* Li₃Bi₂(BO₃)₃ in P2₁/c: r²SCANh (remark: without LO-TO splitting) maximum zone-center phonon frequency (no LO-TO splitting) 1428 cm⁻¹
* magnesium niobate in Pnma: HSE06 hybrid DFT calculated smallest direct gap 4.62 eV, density ρ 4.92 g/cm³, formation energy ΔEcp relative to the most competing phases 87 meV/atom; vs experiment: MgNb2O6 (Pbcn): optical gap = 4.2 eV (single crystal, 15 K, optical absorption edge); MgNb2O6 (magnocolumbite, Pbcn): density = 4.99 g/cm³
* (201)-oriented aragonite-type lead carbonate surface: r²SCAN+rVV10 surface energy per unit area 0.45 J/m2
* ScCrC2 in P63/mmc, (10-11) surface: r2SCAN meta-GGA surface energy per unit area 2.23 J/m2
* intermetallic NbNi₂Al₅ in I4/mmm: r²SCAN+rVV10 ΔEf -0.55 eV atom⁻¹
* lanthanum sulfide La₃S₄ in I4/mmm: r2SCAN meta-GGA net magnetization 0.00 μB/atom
* melilite-type Sm₂Be₂GeO₇: r²SCAN, static, by perturbation theory maximum co-polarised NLO coefficient d in the static limit 0.43 pm/V, static Kurtz–Perry effective NLO coefficient dKP 0.31 pm/V
* lithium strontium zinc silicide Li₂SrZn₂Si₂ in C2/m: r2SCAN meta-GGA volume per atom 18.5 Å³ per atom
* strontium nickel oxide Sr₉Ni₇O₂₁ in R3̄c: r²SCAN+U volume per atom 12.5 Å³ per atom
* MgBeSn2P4 in I-4: ensemble Monte Carlo (on r²SCAN's valleys corrected by HSE06) electron drift velocity reduction from E_peak to 2E_peak 4 %, peak electron drift velocity 0.835 10⁷ cm/s, electric field to reach 90% of the maximum electron drift velocity 27 kV/cm, MC-simulated electron mobility μn along the applied field 570 cm²/Vs, average energy per electron in an electric field of 100 kV/cm 0.148 eV, transient electron drift velocity averaged over the initial 50 nm at 100 kV/cm 0.90 10⁷ cm/s
* intermetallic Ba₃In in Pnma: r2SCAN meta-GGA site magnetic moment (max.) 0.25 μB, spontaneous magnetization 0.05 T, magnitude of the spin polarisation of the Fermi-level density of states 94 %
* MgIn10O16 in R3m: r2SCAN meta-GGA modulus of elasticity in shear 40 GPa, tensile modulus 111 GPa
* magnesium mercury cadmium selenide MgHg₂CdSe₄ in I4̄2m: r²SCAN+rVV10 modulus of elasticity in shear 14 GPa, tensile modulus 38 GPa
* lanthanum manganese tin sulfide La₆MnSn₂S₁₄ in P3: r2SCAN meta-GGA ΔEf -1.90 eV atom⁻¹
* mercury cadmium telluride HgCd₄Te₅ in I4̄: r2SCAN meta-GGA net magnetization 0.00 μB/atom
* BaOsSi in P4/nmm: DFT (PBEsol) ΔEf -0.38 eV atom⁻¹
* hafnium vanadium oxide HfVO₄ in C2/m: r²SCAN+U with independent particles and r²SCAN+U's gap, at long wavelengths Δn(ω→0) in the IPA 0.207, static refractive index in the independent-particle approximation 2.22
* PtGeS in Pca2₁: HSE06 hybrid DFT volume per atom 16.9 Å³ per atom
* pseudowollastonite-type strontium metasilicate: HSE06 hybrid DFT volume per atom 15.0 Å³ per atom; vs experiment: volume = 14.87 Å³/atom (293 K, diffraction)
* Li2LaTa2O7 in I4/mmm: G0W0 from r²SCAN G0W0 band narrowing at the Fermi level (r2SCAN starting point) -74 %, G0W0 occupied bandwidth (r2SCAN starting point) 1.79 eV, G_0W_0(r²SCAN) QP spectral weight Z at the Fermi energy 0.551
* Zn2GaO2N in Cmc21: r²SCANh ΔEf -1.34 eV atom⁻¹
* intermetallic Lu₃Au₃Bi₄ in I4̄3d: Boltzmann equation in the hybrid HSE06 ratio of largest to smallest principal lattice thermal conductivity at room temperature from the phonon Boltzmann equation at the HSE06 level 1.00, LTC in the most thermally resistive direction at room temperature from the phonon Boltzmann equation at the HSE06 level 0.89 W/mK, mean relative phonon linewidth at room temperature (HSE06) 2.2 %, direction-averaged lattice thermal conductivity κ_lat at room temperature from the HSE06 phonon BTE 0.89 W/mK
* Nb3Mo2Ru in P-3m1: r2SCAN meta-GGA ΔEf -0.24 eV atom⁻¹
* HfGe₂O₆ in P3̄1m: r²SCAN+rVV10 volume per atom 10.3 Å³ per atom
* alpha-B2O3 in P3121: r²SCAN+U B0 51 GPa; vs experiment: B2O3 (amorphous): bulk modulus = 13 GPa (adiabatic)
* Na₄Fe(P₃O₉)₂·2H₂O in P1̄: r²SCAN+U volume per atom 12.7 Å³ per atom
* Ni₃(PO₄)(P₂O₇) in P2₁/c: r²SCAN+U ΔEf -1.97 eV atom⁻¹
* beryllium tin antimonide BeSnSb₂ in I4̄2d: strained cells' stresses (r²SCAN+rVV10) input longitudinal modulus for the AMSET calculation 100 GPa
* CdAlSbTe in Pmn2₁, temperature: 300: r²SCAN+rVV10 maximum directional lattice thermal conductivity at room temperature from the Boltzmann transport equation with r2SCAN 6.54 W/mK, r2SCAN-BTE orientationally averaged lattice thermal conductivity at room temperature in the isotopically pure limit 5.39 W/mK, relative weight of four-phonon processes in the scattering of heat-conducting phonons at room temperature (r2SCAN Boltzmann transport) 18.4 %, phonon mean-free-path at a normalised accumulated thermal conductivity of 0.5 at room temperature (Peierls–Boltzmann equation, r²SCAN) 161.9 nm, r2SCAN-BTE κl ∥ a at room temperature 6.54 W/mK, phonon thermal conductivity along b at room temperature from r²SCAN Boltzmann transport calculations 4.29 W/mK
* lanthanum tungsten oxide La₆WO₁₂ in R3̄: HSE06 hybrid DFT phonon thermal conductivity in the direction of highest conductivity at room temperature from HSE06 Boltzmann transport calculations 3.35 W/mK
* Bi₃AsTe₆ in R3m: HSE06+D3 volume per atom 30.6 Å³ per atom
* lanthanum rhenium oxide La₃Re₂O₁₀ in C2/m: r2SCAN meta-GGA net magnetization 0.00 μB/atom